{"formula": "trigonal ZrMoN₂", "sg": "P3̄m1, trigonal", "xc": "GGA-PBEsol", "cell volume per atom [A^3/atom]": 11}
{"formula": "hexagonal thallium monoselenide (TlSe)", "sg": "P6₃/mmc, hexagonal", "case": "-0.5% biaxial strain in the (0001) plane", "xc": "r²SCAN", "cell volume per atom [A^3/atom]": 33, "observed": "unstrained TlSe (I4/mcm): volume 28.02 Å³/atom (diffraction)"}
{"formula": "tetragonal Ca₄Sc₂Mn₂O₁₁", "sg": "P4/mmm, tetragonal", "case": "on the lattice of Ca4Al2Mn2O11", "xc": "GGA-PBE", "largest on-site spin moment [μB]": 2.217}
{"formula": "rhombohedral ordered In₀.₆Ga₀.₄P₀.₄As₀.₆", "sg": "R3m, rhombohedral", "case": "+1% biaxial strain in the (0001) plane, other dimensions held", "xc": "HSE", "calculated minimum vertical band gap [eV]": 0.577}
{"formula": "monoclinic CdSnCl₄", "sg": "C2/m, monoclinic", "xc": "WC", "remark": "doubtful: it includes the strain energy of another functional's geometry", "enthalpy of formation [eV atom⁻¹]": -1.0}
{"formula": "InAl2N3", "sg": "P63mc", "xc": "GGA-PBE", "calculated band gap E_g [eV]": 1.2}
{"formula": "rhombohedral ordered AlP₀.₅As₀.₅", "sg": "R3m, rhombohedral", "xc": "GGA-PBEsol", "enthalpy of formation [eV atom⁻¹]": -0.5}
{"formula": "W2TeSe3", "case": "sheet", "xc": "HSE06@PBE", "calculated band gap E_g [eV]": 2.0}